Calculated properties

Experimentally, unstrained BN (F-43m) has a volume of 5.91 Å³/atom (diffraction). We ran GFN1-xTB (tight binding) on w-boron nitride (P6₃mc, hexagonal) (under uniaxial strain of -2.4% in the [1-100] direction) and found that its V/N is 5.8 Å^3/atom.
When HfIrCoAl (F-43m, cubic) is calculated with DFT (LDA), the V/N is 14.1 Å^3/atom.
When MgZn₂O₃ (I-4m2, tetragonal) (under biaxial strain of -2% in the (001) plane) is calculated with DFT (LDA), the V/N is 11.3 Å^3/atom.
We ran DFT-HSE06 on Cu₄SnSiS₆ (Cm, monoclinic) and found that its V/N is 19.1 Å^3/atom.
When TaNb₂Au₆In₃ (Cmmm, orthorhombic) is calculated with BEEF-vdW, the V/N is 19.4 Å^3/atom.
When Cs₂SnBrI₃ (Immm, orthorhombic) is calculated with r²SCAN+D3(BJ)-ATM, the V/N is 48.7 Å^3/atom.
When Ca2PdH4 (I4/mmm) is calculated with LAK, the V/N is 13.0 Å^3/atom.
We ran SCAN on Al₃BAs₄ (Pmm2, orthorhombic) and found that its V/N is 20.3 Å^3/atom.